First-principles data

the iron zinc oxide FeZn₃O₄ [Pmn2₁] was studied in PBE+U, where its lattice constant a equals 6.701 Å, its lattice constant b equals 5.689 Å and its lattice constant c equals 5.298 Å.
4H-silicon carbide (at 15 gigapascals) was studied in PBE, where its lattice constant a equals 3.031 Å, its lattice constant c equals 9.918 Å, its density equals 3.376 g/cm³, its mean distance to the nearest neighbour equals 1.855 Å, its shortest distance from Si to its first shell of neighbours equals 1.854 Å and its longest distance from Si to its first shell of neighbours equals 1.865 Å. In experiments on SiC (4-layer polytype, P63mc) at ambient pressure, the density is 3.21 g/cm³ (ceramic, sintered, mixed 4H/6H, powder with 0.6 wt% O). In experiments on SiC (4H, P63mc) at ambient pressure, a = 3.081, c = 10.085 Å.
WSSe [P-3m1] was studied in SCAN, where its calculated smallest direct gap equals 1.797 eV. Measurements on WSSe (alloy, P63/mmc) find an optical gap of 1.77 eV (1 layer, micro-photoluminescence peak).
Within HSE06, the rubidium vanadium niobium oxide Rb₂VNbO₆ [Fm3̄m] (with the lattice vectors of Rb₂TaNbO₆) is found to have a calculated smallest direct gap of 1.490 eV.
Na2MnCoAs2 [P-4m2] was studied in PBE (remark: doubtful), where its density of states within about 0.2 eV of the Fermi level equals 0.571 states/eV per atom, its spin polarisation near the Fermi level equals 35.78 % and its largest spin moment on one atom equals 2.929 μB.
TiNi [P-6m2] (at 7.5 GPa) was studied in LDA, where its density of states within about 0.2 eV of the Fermi level equals 1.214 states/eV per atom and its mean Fermi velocity equals 2.557 10⁵ m/s.
tetragonal lead titanate ((100) plane strained biaxially by -0.75%) was studied in PBEsol (remark: without LO-TO splitting), where its highest zone-center phonon frequency equals 651 cm-1. As measured, unstrained PbTiO3 (tetragonal, P4mm) has a highest zone-centre phonon of 794 cm⁻¹ (single crystal, A1(LO3) mode, Raman).
Within PBE, Eu2OTe [R-3m] (+2.4% uniaxial strain along [11-20]) is found to have a volume of 24.3 Å³/atom.
TiGeO₄ [P4̄2₁m] (with the lattice vectors of HfGeO₄) was studied in HSEsol, where its calculated band gap equals 2.86 eV.
Within rVV10, the strontium hafnium titanium oxide Sr₂HfTiO₆ [Amm2] (remark: doubtful) is found to have a hole mass (harmonic mean over directions) of 1.462 m_e.
Pd₃PtGe₂Si₂ [Pm] was studied in PBEsol, where its lattice constant a equals 5.670 Å, its lattice constant b equals 3.531 Å, its lattice constant c equals 6.099 Å, its density equals 9.734 g/cm³, its mean distance to the nearest neighbour equals 2.461 Å and its β of the conventional cell equals 90.01 °.
Within MACE-MPA-0 (machine-learned potential), HfZr₂SiO₈ [I4̄] is found to have an elastic constant C11 of 318.3 GPa, an elastic constant C12 of 224.2 GPa, an elastic constant C13 of 125.1 GPa, an elastic constant C33 of 302.6 GPa and an elastic constant C44 of -1.45 GPa.
Within PBE, AlGe₂TaO₆ [Fm3̄m] (at 5 gigapascals) is found to have a calculated smallest direct gap of 2.030 eV.
Within PET-OMat-S (machine-learned potential), berthierite (FeSb2S4) [Pnma] (-2.4% uniaxial strain along [100]) is found to have a volume of 20.2 Å³/atom. When unstrained FeSb2S4 (Pnma) is measured, the volume is 21.77 Å³/atom (diffraction).
Within r2SCAN, InAlAsSb [R3m] (-0.5% uniaxial strain along [0001]) is found to have a calculated smallest direct gap of 0.416 eV.
the chromium vanadium oxide CrVO₃ [R32] was studied in WC, where its largest spin moment on one atom equals 2.164 μB.